Simulation summary

- tantalum niobium nitride (Ta4Nb2N3) [Cm]: PET-OMat-S (machine-learned potential) G_VRH 114.4 GPa, VRH Young's modulus 300.7 GPa, VRH Poisson's ratio 0.315, longitudinal wave velocity of the polycrystalline aggregate 5.721 km s⁻¹, isotropic aggregate V_S 2.974 km s⁻¹, Debye temperature Θ_D from the average sound velocity 415.3 K
- 2H-silicon carbide: Tersoff (force field) (remark: without LO-TO splitting) highest optical phonon frequency at Γ 990 cm-1; vs experiment: SiC (3C (zinc blende), F-43m): highest zone-centre phonon = 797.5 cm⁻¹ (292 K, FTIR reflectance)
- MoSe2Te2W [P3m1], under +4.5% shear between [11-20] and [0001]: SevenNet-0+D3(BJ) (machine-learned potential) total energy per atom referenced to zero strain 1.526 meV per atom, shear stress 0.495 GPa
- HgMg3S3Se [Pm]: PET-OMat-S+D3(BJ) (machine-learned potential) K_0 55 GPa
- germanium diselenide (GeSe2), free-standing 2D crystal, ε_biax = +3.2% in plane: PET-MAD-S 1.6 (machine-learned potential) total energy per atom referenced to zero strain 21.98 meV per atom, mean in-plane stress (σ_xx + σ_yy)/2 (negative in compression) 2.726 N/m
- copper gallium bromide (CuGaBr4) [C2/m], ε_[010] = +0.5%, uniaxial: PBE+D3(BJ) b lattice parameter 3.772 angstrom, lattice constant c 6.457 angstrom, theoretical density 5.084 g/cm³, average distance from each atom to its closest neighbor 2.553 angstrom, shortest bond length from Cu to its first coordination sphere 2.620 angstrom, longest Cu bond length in the first coordination shell 2.653 angstrom
- Sc2YN3 [C2/m]: PET-OMAD-S (machine-learned potential) E_form -2.0 eV atom⁻¹
- rock-salt hafnium monocarbide, (001) biaxial strain, ε = -2.4%: PBE N(E) within ~0.2 eV of E_F 0.141 states/eV per atom, total energy per atom referenced to zero strain 27.72 meV per atom, mean biaxial stress (tension positive) -15.73 GPa
- MoAg [Cmmm], -2.4% biaxial strain in the (010) plane: PBEsol N(E) within ~0.2 eV of E_F 0.710 states/eV per atom, average Fermi velocity 5.712 10⁵ m/s, total energy per atom referenced to zero strain 9.878 meV per atom, mean biaxial stress (tension positive) -4.369 GPa
- Te6O11Br2 [Cmcm], +3% shear strain between [001] and [010]: MS2 calculated electronic band gap 2.8 eV
- Br3ClCr2I2, free-standing 2D crystal, ε_biax = -0.5% in plane: SCAN (remark: doubtful) conduction band minimum below the vacuum level 4.7 eV
- Sc4InBN6 [Cm]: PET-OMAD-S (machine-learned potential) wavenumber of the lowest-lying optical phonon at the Brillouin zone centre (negative if imaginary) -386.3 cm-1
- LiYV3O8 [P3m1]: PBE+U lattice parameter a 5.894 angstrom, lattice constant c 4.974 angstrom
- CuPt-type AlInP2: GW (G0W0@PBEsol) calculated lowest direct bandgap 2.100 eV; vs experiment: Al0.5In0.5P (alloy, F-43m): smallest direct gap = 2.61 eV (film, 6e+17 carriers per cm³, p-type cladding layer in laser structure, photoreflectance)
- sodium bismuth hafnium oxide (NaBiHf2O6) [P4/mmm], pressure: 5 GPa: r2SCAN (V − V_0)/V_0 -2.589 %
- Cl2S4Sc2Ti [I4/mmm]: PET-OMat-S (machine-learned potential) V/N 29 Å³ per atom
- indium gallium aluminum nitride (In4Ga3AlN8) [Pm]: AM05 E_form -0.4 eV atom⁻¹
- Hf2S2Se4Zr, free-standing 2D crystal: PBEsol calculated lowest direct bandgap 0.575 eV
- zirconium titanium vanadium nitride (ZrTiV2N4) [P2/m], under biaxial strain of +2.4% in the (001) plane, other dimensions fixed: r2SCAN (remark: doubtful) calculated electronic band gap 0.0 eV
- Na6OS5 [P31m], under biaxial strain of -1.5% in the (0001) plane, other dimensions fixed: HSE06@PBE calculated lowest direct bandgap 2.541 eV
- strontium tin titanium oxide (Sr2SnTiO6) [Pmm2]: rigid-ion Morse (force field) (remark: doubtful) V/N 13 Å³ per atom
- calcium zinc oxide (CaZn3O4) [R3m]: PBE CBM effective mass 0.22 m0
- GeN2Sn [Ima2], under +3.6% shear between [001] and [100]: PBEsol harmonic average of the effective mass of holes over crystal directions 0.582 m0, total energy per atom referenced to zero strain 2.712 meV per atom, shear stress 1.754 GPa
- Mn-Co-In compound MnCo4In [P63mc]: PBE net magnetic moment μ 1.6 μB per atom
- rhombohedral perovskite LAO, under biaxial strain of +3% in the (11-20) plane, other dimensions fixed: HSE06@PBE calculated lowest direct bandgap 5.366 eV; vs experiment: unstrained LaAlO3 (R-3c): band gap = 5.6 eV (single crystal, optical measurement)
- Ta2O5 [Pmmn], +1.5% uniaxial strain along [001]: HSE06@PBE calculated electronic band gap 4.2 eV; vs experiment: unstrained Ta2O5 (phase not stated): band gap = 4.0 eV (approximate)
- CHfN2Zr2 [P3m1]: PET-OMat-S (machine-learned potential) K_0 232 GPa
- gold copper iodide (AuCu2I3) [P3m1]: PBE+D4 harmonic average of the effective mass of holes over crystal directions 0.323 m0
- BLaNNi [P4/nmm], (100) biaxial strain, ε = -1.5%: PBE lattice constant c 7.384 angstrom, theoretical density 7.148 g/cm³, average distance from each atom to its closest neighbor 1.880 angstrom, shortest bond length from La to its first coordination sphere 2.510 angstrom, longest La bond length in the first coordination shell 3.054 angstrom, strain along the (100) plane normal 1.549 %; vs experiment: unstrained BLaNNi (tetragonal, P4/nmm): c = 7.582 Å
- Al4SSe2Te, free-standing 2D crystal, +4% in-plane uniaxial strain perpendicular to the shortest lattice vector, other dimensions fixed: PBEsol+D3 (remark: doubtful) E_vac − E_VBM 5.4 eV
- Li2PtOsO6 [R-3], -1% biaxial strain in the (0001) plane: MACE-MPA-0 (machine-learned potential) total energy per atom referenced to zero strain 1.287 meV per atom, mean biaxial stress (tension positive) -2.076 GPa
- tantalum niobium silicide (TaNbSi2) [R-3m]: MACE-MPA-0 (machine-learned potential) G_VRH 93.07 GPa, VRH Young's modulus 219.8 GPa, elastic stiffness c11 236.0 GPa, elastic stiffness c12 26.39 GPa, elastic stiffness c13 82.36 GPa, elastic stiffness c33 178.6 GPa